| Crystal | Symmetry | System | measured | Functional | Calculated Eg^dir [eV] |
|---|---|---|---|---|---|
| zhangpeishanite (BaFCl) | - | (100) surface plane, 8.9-Å-thick slab | - | GGA-PBE | 5.139 |
| LiGaS2 | #164 | - | LiGaS2 (Pna21): band gap = 4.15 eV | GGA-PBEsol | 2.021 |
| BiSbSeTe2 | #12 | 2D sheet, 2-layer | - | PBE+D4 | 0.514 |
| SnO | Pmn21 | sheet, 1 layer | bulk SnO (P4/nmm): smallest direct gap = 2.27 eV | HSE06@PBE | 3.612 |
| zinc-blende ScN | - | (110) surface plane, 10.3-Å-thick slab | bulk ScN (rock-salt, Fm-3m): smallest direct gap = 2.1 eV | r2SCAN+rVV10 | 2.123 |
| GaAl3N4 | #166 | - | Al0.75Ga0.25N (alloy, wurtzite, P63mc): band gap = 5.25 eV (film, 300 K, deep-UV photoluminescence) | GGA-PBE | 3.629 |
| 1T-PtSe2 | #164 | 2D sheet, 1 ML | - | LDA | 1.486 |
| beta-HfNBr | #166 | - | - | HSEsol | 3.457 |